Within r2SCAN + spin-orbit coupling, cubic HfS₂ in #227 (remark: The undoped crystal's own electrons and holes change the coefficient by 10 μV/K or more up to 10¹⁸ per cm³ at 900 K, and the second set's often at heavier doping and lower temperature too. Those values hang on the gap, and on giving electrons and holes the same relaxation time. r2SCAN usually makes a gap too narrow. HSE06 gives these bands a gap of 1.37 eV) is found to have a relaxation-time-normalized electrical conductivity of the undoped crystal at 600 K of 0.0011 ×10¹⁸ per Ω m s and a relaxation-time-normalized electrical conductivity of the undoped crystal at 900 K of 0.037 ×10¹⁸ per Ω m s. GaSiTe3 in P-31m was studied in r2SCAN + spin-orbit coupling (remark: The undoped crystal's own electrons and holes change the coefficient by 10 μV/K or more up to 10¹⁸ per cm³ at 300 K, up to 10¹⁹ at 600 K and up to 10²⁰ at 900 K, and the second set's often at heavier doping and lower temperature too. Those values, of which some even have their sign reversed, hang on the gap, and on giving electrons and holes the same relaxation time. r2SCAN usually makes a gap too narrow. HSE06 gives these bands a gap of 0.42 eV), where its ratio of a-axis electrical conductivity to relaxation time at 300 K without doping equals 0.11 ×10¹⁸ per Ω m s, its ratio of a-axis electrical conductivity to relaxation time at 600 K without doping equals 1.4 ×10¹⁸ per Ω m s, its ratio of a-axis electrical conductivity to relaxation time at 900 K without doping equals 4.5 ×10¹⁸ per Ω m s, its c-axis electrical conductivity per relaxation time σ/τ of the undoped material at 300 K equals 0.048 ×10¹⁸ per Ω m s, its c-axis electrical conductivity per relaxation time σ/τ of the undoped material at 600 K equals 0.76 ×10¹⁸ per Ω m s and its c-axis electrical conductivity per relaxation time σ/τ of the undoped material at 900 K equals 3.0 ×10¹⁸ per Ω m s. Within r2SCAN+U, clinopyroxene FeCaGe₂O₆ (remark: without LO-TO splitting) is found to have a highest Γ-point phonon frequency of 837 cm⁻¹. Within r2SCAN+U and HSE06, orthorhombic VSmO₃ in #62 is found to have a highest polar longitudinal optical phonon frequency of 716 cm⁻¹. Sr2NiIrO6 in P1 was studied in r2SCAN+U and PBEsol+U, where its highest polar longitudinal optical phonon frequency equals 758 cm⁻¹. Within r²SCAN, monoclinic W₂NaK₃O₈ in #15 is found to have a root-mean-square displacement of potassium atoms along a at 298 K of 0.178 Å, a √⟨u_b²⟩ of K at 298 K of 0.156 Å, an rms vibrational amplitude of potassium in the c direction at 298 K of 0.135 Å, a root-mean-square displacement of sodium atoms along a at 298 K of 0.122 Å, a √⟨u_b²⟩ of Na at 298 K of 0.127 Å and an rms vibrational amplitude of sodium in the c direction at 298 K of 0.130 Å. HfTi7N8 in Fm-3m was studied in r²SCAN, where its mean CLTE (1000 K) equals 10.0 ppm/°C and its mean CLTE (1300 K) equals 10.2 ppm/°C. Within r2SCAN+U, monoclinic WTaCa₂O₆ in #14 (at 600 K) is found to have a phonon frequency at which cumulative κ_lat reaches 50% of the total of 68 cm⁻¹ and a phonon frequency at which cumulative κ_lat reaches 90% of the total of 250 cm⁻¹. Within PBEsol, hexagonal AlPtMn in #194 is found to have an electron-phonon coupling strength in the minority spin channel of 0.63 and a transport e-ph coupling strength of minority-spin electrons of 0.66. rhombohedral SnCr₈Cu₃S₁₆ in #160 (at 600 K) was studied in r²SCAN, where its cubic anharmonic force as a percentage of the harmonic force at classical thermal displacements equals 24, its four-phonon percentage of the total scattering rate of heat-carrying phonons equals 9 and its tunnelling contribution as a percentage of thermal conductivity equals 7. CaCu4As2 in R-3m was studied in r²SCAN, where its cell volume per atom equals 16 Å^3/atom. Within r²SCAN, tetragonal Ca₂Ga₂SiO₈H₂ in #121 is found to have a temperature coefficient of the conduction band edge at 300 K (fixed lattice) of -0.41 meV/K, a zero-point renormalization of the conduction band minimum at fixed lattice parameters of -225 meV and a CB edge energy shift ΔEc at 300 K excluding lattice expansion of -293 meV. Within r2SCAN+rVV10, α-MgCl2 in R-3m is found to have a root-mean-square displacement of Mg along one axis at 0 K of 0.061 Å and a root-mean-square displacement of Cl along one axis at 0 K of 0.057 Å. Within r²SCAN, tetragonal AlPO₄ in #82 is found to have a Raman shift Δν̃ of the most intense peak of 305 cm⁻¹, a percentage contribution of the strongest mode to the total integrated Raman intensity of 60, an absolute Raman scattering efficiency of the strongest line of 38 ×10⁻⁹ per cm per sr, a Raman scattering efficiency integrated over the whole spectrum of 64 ×10⁻⁹ per cm per sr and an average electronic dielectric constant of 2.09. In experiments on AlPO4 (P3221), the electronic permittivity is 2.32 (in the basal plane, optical value quoted from Weber's handbook). ZnTa2O6 in P42/mnm was studied in r²SCAN, where its Raman shift Δν̃ of the most intense peak equals 678 cm⁻¹, its percentage contribution of the strongest mode to the total integrated Raman intensity equals 32, its absolute Raman scattering efficiency of the strongest line equals 310 ×10⁻⁹ per cm per sr, its Raman scattering efficiency integrated over the whole spectrum equals 970 ×10⁻⁹ per cm per sr and its average electronic dielectric constant equals 5.10. Holes in triclinic Bi₂CsBr₇ in #2 was studied in r2SCAN + spin-orbit coupling (remark: The holes are so heavy that they may hop rather than move in bands, which the calculation assumes), where its peak thermoelectric power factor per relaxation time at 300 K equals 4.8 ×10¹⁰ W/(m K² s), its peak thermoelectric power factor per relaxation time at 600 K equals 5.3 ×10¹⁰ W/(m K² s) and its peak thermoelectric power factor per relaxation time at 900 K equals 5.2 ×10¹⁰ W/(m K² s). Within r2SCAN + spin-orbit coupling, electron carriers in tetragonal Mg₂BaSi₂ in #139 (remark: The undoped crystal's own electrons and holes change the coefficient by 10 μV/K or more up to 10²¹ per cm³ at 300 K, up to 10²¹ at 600 K and up to 10²¹ at 900 K, and the second set's often at heavier doping and lower temperature too. Those values, of which some even have their sign reversed, hang on the overlap, and on giving electrons and holes the same relaxation time. r2SCAN can close a real gap. HSE06 gives these bands no gap) is found to have a S (300 K, doping 1e+18 cm⁻³) of 2 μV K⁻¹, a S (300 K, doping 1e+19 cm⁻³) of 2 μV K⁻¹, a S (300 K, doping 1e+20 cm⁻³) of 1 μV K⁻¹ and a S (300 K, doping 1e+21 cm⁻³) of -22 μV K⁻¹. Within r2SCAN+rVV10, monoclinic Ga₂InAs₃ in #9 (at 600 K) is found to have a cubic anharmonic force as a percentage of the harmonic force at classical thermal displacements of 24, a four-phonon percentage of the total scattering rate of heat-carrying phonons of 17 and a tunnelling contribution as a percentage of thermal conductivity of 3. Within r2SCAN+rVV10, hexagonal TiS₂ in #194 (remark: has imaginary modes; may be too low, without LO-TO splitting) is found to have a maximum phonon wavenumber of 404 cm⁻¹. BaSrGaGeN in P21/m (at 600 K) was studied in r2SCAN+rVV10, where its phonon frequency at which cumulative κ_lat reaches 50% of the total equals 44 cm⁻¹ and its phonon frequency at which cumulative κ_lat reaches 90% of the total equals 96 cm⁻¹. Within HSE06 + spin-orbit coupling, electrons in WO3 in P63/mcm is found to have a S (600 K, doping 1e+18 cm⁻³) of -525 μV K⁻¹, a S (600 K, doping 1e+19 cm⁻³) of -333 μV K⁻¹, a S (600 K, doping 1e+20 cm⁻³) of -180 μV K⁻¹ and a S (600 K, doping 1e+21 cm⁻³) of -61 μV K⁻¹. Holes in trigonal AlBiTeO₆ in #149 was studied in HSE06 + spin-orbit coupling, where its S (900 K, doping 1e+18 cm⁻³) equals 665 μV K⁻¹, its S (900 K, doping 1e+19 cm⁻³) equals 467 μV K⁻¹, its S (900 K, doping 1e+20 cm⁻³) equals 277 μV K⁻¹ and its S (900 K, doping 1e+21 cm⁻³) equals 135 μV K⁻¹. Within r2SCAN + spin-orbit coupling, electron carriers in monoclinic BiZnSr₂P in #11 (remark: The undoped crystal's own electrons and holes change the coefficient by 10 μV/K or more up to 10¹⁹ per cm³ at 600 K and up to 10¹⁹ at 900 K, and the second set's often at heavier doping and lower temperature too. Those values, of which some even have their sign reversed, hang on the gap, and on giving electrons and holes the same relaxation time. r2SCAN usually makes a gap too narrow. HSE06 gives these bands a gap of 0.68 eV) is found to have a S (300 K, doping 1e+18 cm⁻³) of -567 μV K⁻¹, a S (300 K, doping 1e+19 cm⁻³) of -370 μV K⁻¹, a S (300 K, doping 1e+20 cm⁻³) of -182 μV K⁻¹ and a S (300 K, doping 1e+21 cm⁻³) of -52 μV K⁻¹. tetragonal PdBa₄P₂ in #122 was studied in r2SCAN+rVV10, where its rms vibrational amplitude of barium in the c direction at 298 K equals 0.116 Å, its rms vibrational amplitude of barium in a direction perpendicular to c at 298 K equals 0.123 Å, its rms vibrational amplitude of palladium in the c direction at 298 K equals 0.165 Å, its rms vibrational amplitude of palladium in a direction perpendicular to c at 298 K equals 0.142 Å, its rms vibrational amplitude of phosphorus in the c direction at 298 K equals 0.110 Å and its rms vibrational amplitude of phosphorus in a direction perpendicular to c at 298 K equals 0.118 Å.